Simulation summary

formula; symmetry; observed; functional; result
LaPt5Sb; R-3, no. 148; -; r2SCAN; resistivity–mean free path product along the worst axis 42.7 ×10⁻¹⁶ Ω m²
LaAgGa; Imm2, no. 44; -; r2SCAN; "5d orbital population per La atom (occupied states) 2.1; mean energy of the filled lanthanum 5d states measured from the Fermi level -2.30 eV; 4f orbital population per La atom (occupied states) 0.2; mean energy of the filled lanthanum 4f states measured from the Fermi level -1.56 eV; 4d orbital population per Ag atom (occupied states) 9.7; mean energy of the filled silver 4d states measured from the Fermi level -5.28 eV"
MgNb2Pt9; P4/mmm, no. 123; -; r2SCAN; "L* (CIELAB colour) 81; color coordinate a* 0.00; CIE 1976 b* coordinate -4; CIELAB chroma 4"
Pb4(BO3)2(SO4); P2_1/c, no. 14; -; r2SCAN; "m*_DOS (electrons) 0.94 m_e; 300 K effective density of conduction-band states NC 2.3e+19 cm⁻³; energy separation to the next conduction band 0.00 eV; hole mass 2.7 m_e; valence band DOS mass 4.7 m_e; effective DOS Nv (T = 300 K) 2.5e+20 cm⁻³"
La3Y2In3; Immm, no. 71; -; r2SCAN; net magnetization 0.00 μB/atom
YMn3Ni2; Cmmm, no. 65; -; r2SCAN; "Y 4d projected DOS at the Fermi level (states/eV per Y atom) 0.74; Mn 3d projected DOS at the Fermi level (states/eV per Mn atom) 0.48; Ni 3d projected DOS at the Fermi level (states/eV per Ni atom) 0.30"
ScPd2Cu; P4/mmm, no. 123; -; r2SCAN; "mean Sc Bader volume 9.7 Å3; mean Pd Bader volume 18.3 Å3; mean Cu Bader volume 13.4 Å3"
Ca3Zn2Ge2; C2/m, no. 12; -; r2SCAN; cell volume per atom 23.3 A^3/atom
Cu2In2O5; Pna2_1, no. 33; -; r2SCAN shifted to the HSE06 gap; "long-wavelength refractive index 2.13; ion-clamped dielectric constant 4.53; real refractive index (589 nm) 2.24; long-wavelength Δn 0.129; Δn(589 nm) 0.167; photon energy hν at the 1 per micron onset of direct absorption 2.87 eV"
BaZnPb; P6_3/mmc, no. 194; -; HSE06; calculated band gap with SOC 0.00 eV
chalcopyrite AgGaSe2; -; C11 = 80.1 GPa (inelastic neutron scattering), C12 = 51.6 GPa (inelastic neutron scattering), C13 = 52.6 GPa (inelastic neutron scattering), C33 = 70.7 GPa (inelastic neutron scattering), C44 = 21.2 GPa (inelastic neutron scattering), C66 = 24.7 GPa (inelastic neutron scattering); r2SCAN; "stiffness coefficient c11 76.5 GPa; stiffness coefficient c12 49.7 GPa; stiffness coefficient c13 49.9 GPa; stiffness coefficient c33 66.7 GPa; stiffness coefficient c44 20.6 GPa; stiffness coefficient c66 27.0 GPa"
Zr6RuBr15; Im-3m; -; r2SCAN+rVV10; "Zr local moment 0.07 Bohr magnetons; Ru local moment -0.06 Bohr magnetons"
Na4Y3NpSe8; R-3m, no. 166; -; r2SCAN+rVV10; cell volume per atom 25.5 A^3/atom
ZrNbGe2Sb2; P4mm, no. 99; -; r2SCAN; "unscreened intraband plasma energy 3.15 eV; lowest of the three principal unscreened plasma energies 1.66 eV; first (lowest) plasmon energy 17.96 eV; percentage of solar radiation absorbed by an opaque slab 50 %; daylight transmission at 10 nm thickness 17 %; width of the hyperbolic region 0.00 eV"
Sc5Mg2Ag2Zn; P4/mbm, no. 127; -; r2SCAN; "volume-normalized absorption cross section of a small nanosphere in water (400–700 nm) 24 μm²/μm³; volume-normalized absorption cross section of a small nanosphere in water (700–1350 nm) 5.9 μm²/μm³"
Sc3MgIn; Cmcm, no. 63; -; r2SCAN; "distance between the nearest scandium and indium atoms 3.07 Å; distance between the nearest scandium and magnesium atoms 3.08 Å"
Ti8Sn2Sb; C2/m; -; r2SCAN; "Ti 3d projected DOS at the Fermi level (states/eV per Ti atom) 0.67; Sn 5s projected DOS at the Fermi level (states/eV per Sn atom) 0.013; Sn 5p projected DOS at the Fermi level (states/eV per Sn atom) 0.086; Sb 5s projected DOS at the Fermi level (states/eV per Sb atom) 0.009; Sb 5p projected DOS at the Fermi level (states/eV per Sb atom) 0.064"
CaCo9Si4; I4/mcm; -; r2SCAN; "resistivity–mean free path product along the worst axis 30.2 ×10⁻¹⁶ Ω m²; spin polarisation of the current 90 %"
Ba2AgZn4Ga3; P-4m2, no. 115; -; r2SCAN; "avg. Bader charge (Ba) 1.23 e; avg. Bader charge (Ag) -0.43 e; avg. Bader charge (Zn) -0.18 e; avg. Bader charge (Ga) -0.43 e"
Rh4Zn3Sn; P4/mmm, no. 123; -; r2SCAN; "ε2^inter(3 eV) 11; ε2^inter(5 eV) 4.1"
BaLa2ZnO5; I4/mcm, no. 140; -; r2SCAN; "mean Ba Bader volume 23.1 Å3; mean La Bader volume 17.6 Å3; mean Zn Bader volume 10.7 Å3; mean O Bader volume 13.8 Å3"
ZrPtSi; Pnma, no. 62; -; r2SCAN; compression modulus 196 GPa
KMnTc2O8; P-3m1, no. 164; -; r2SCAN; "wavelength at the reflectance minimum 590 nm; reflectance at the dip 9 %"
CoPt5Zn4; P4/mmm, no. 123; -; r2SCAN; "distance between the nearest cobalt and platinum atoms 2.64 Å; distance between the nearest platinum and zinc atoms 2.66 Å"
C5H5Cl2Ru; C2/c; -; r2SCAN+rVV10; Cl 3p-band center vs. VBM (occupied states) -2.87 eV
SrY4Se5; C2/m; -; r2SCAN+rVV10; "Sr 4d projected DOS at the Fermi level (states/eV per Sr atom) 0.24; Y 4d projected DOS at the Fermi level (states/eV per Y atom) 0.79; Se 4p projected DOS at the Fermi level (states/eV per Se atom) 0.059"
KLiVCl6; C2; -; r2SCAN+U+rVV10; "hole effective mass at 7° from the normal to the bc plane 2.7 m_e; valence-band hole effective mass at an angle of 7° to c 6.6 m_e"
SrTeF6; C2/m, no. 12; -; r2SCAN; cell volume per atom 15.6 A^3/atom
K2NaAg3(CN)6; P-31m; -; r2SCAN; "3p orbital population per K atom (occupied states) 6.0; K 3p-band center vs. VBM (occupied states) -12.15 eV; 4d orbital population per Ag atom (occupied states) 9.7; Ag 4d-band center vs. VBM (occupied states) -2.75 eV; 2p orbital population per C atom (occupied states) 2.5; C 2p-band center vs. VBM (occupied states) -3.29 eV"
W2FeRh9; P4/mmm; -; r2SCAN; magnitude of ms(Fe) with SOC 3.51 Bohr magnetons
Cs2TcI6; Fm-3m, no. 225; -; HSE06; calculated bandgap energy 1.80 eV
Ba2AuP; R-3m; -; r2SCAN+rVV10; "stiffness coefficient c11 54.8 GPa; stiffness coefficient c12 17.4 GPa; stiffness coefficient c13 24.1 GPa; stiffness coefficient c33 35.5 GPa; stiffness coefficient c44 23.1 GPa; stiffness coefficient c14 9.5 GPa"